## S2 Se1 Sn4 Te1 [Pm, #6], -1% (001) biaxial strain
LDA results
remark: doubtful: the gap is so narrow that the bands may be crossed or inverted
computed band gap: 0.1 eV

## ordered AgCl0.5Br0.5 [P4/mmm, #123]
PBE results
computed band gap: 0.6 eV

## Hf1 Nb1 O6 Pb2 [P4/mmm, #123], [001] axis strained uniaxially by -1%
PBEsol results
computed band gap: 0.0 eV

## Ga1 In1 O3 [Cm, #8], [010] axis strained uniaxially by -1.5%
PBE0@PBE results
computed band gap: 3.7 eV
measured: unstrained Ga1 In1 O3 (β-Ga2O3 type, C2/m): band gap = 3.3 eV (approximate)

## ordered Sn0.875Si0.125 [P3m1, #156], +1.5% equibiaxial strain in (10-10), other strain components zero
PBE results
computed band gap: 0.0 eV

## Al1 Ga1 In4 Se6, free-standing 2D crystal
HSE06@PBE results
computed band gap: 2.5 eV

## Ag1 Rh1 Ru2 [P3m1, #156]
SCAN results
computed band gap: 0.0 eV

## La3 N3 O4 Ti2 [I-4m2, #119]
r2SCAN+D3(BJ) results
computed band gap: 1.4 eV

## Al1 Cu2 Ga1 O4 [P-3m1, #164]
GW (G0W0@PBE) results
computed band gap: 2.6 eV
measured: CuAl0.5Ga0.5O2 (alloy, R-3m): band gap = 2.84 eV (optical absorption)

## Al3 In3 N4 Sb2 [P3m1, #156]
HSE06 results
computed band gap: 0.0 eV

## LaLuO3 [P3m1], +2% biaxial strain in the (0001) plane
LDA results
computed band gap: 3.9 eV
measured: LaLuO3 (Pnma): optical gap = 5.6 eV (at an unstated temperature, on a single crystal)

## Be1 S2 Zn1 [P3m1, #156], +3% (0001) biaxial strain
HSE06@PBE results
computed band gap: 4.2 eV